| crystal | symmetry | system | method | remark | result | experiment |
|---|---|---|---|---|---|---|
| NaFeAs | P4/nmm | -1.2% biaxial strain in the (001) plane | optB88-vdW | - | near-Fermi-level density of states (DOS, window half-width ≈ 0.2 eV) 0.562 states/eV per atom; strain-induced change in total energy 1.484 meV per atom; mean in-plane stress (negative in compression) -1.601 GPa | - |
| tetragonal Sr2Pd4As2SbP | #99 | +2.4% biaxial strain in the (100) plane | DFT (PBEsol) | - | volume per atom 21 Å³/atom | - |
| trigonal Cd2ZnS3 | #156 | - | PBE0@PBE | - | computed VBM–CBM gap 3.0 eV | - |
| monoclinic Sn2GeSiO8 | #10 | -3% biaxial strain in the (001) plane | DFT (PBEsol) | - | volume per atom 10 Å³/atom | - |
| tetragonal TaP | #109 | - | DFT (r2SCAN) | - | bulk modulus 215 GPa | bulk modulus 225 GPa (synchrotron XRD in a diamond anvil cell) |
| monoclinic InGaPAs | #8 | - | MACE-MPA-0 (machine-learned potential) | - | E_f -0.3 eV atom⁻¹ | - |
| rhombohedral LiCuCl2 | #166 | at 6 GPa | DFT (r2SCAN) | - | volumetric strain -9.576 % | - |
| zinc-blende CdS | #216 | +0.75% uniaxial strain along [111] | revPBE+D3 | without LO-TO splitting | highest optical phonon frequency at Γ 248 1/cm | CdS (F-43m): highest zone-centre phonon 246 cm⁻¹ (film, 4.1 nm, 100 K, in situ resonant Raman) |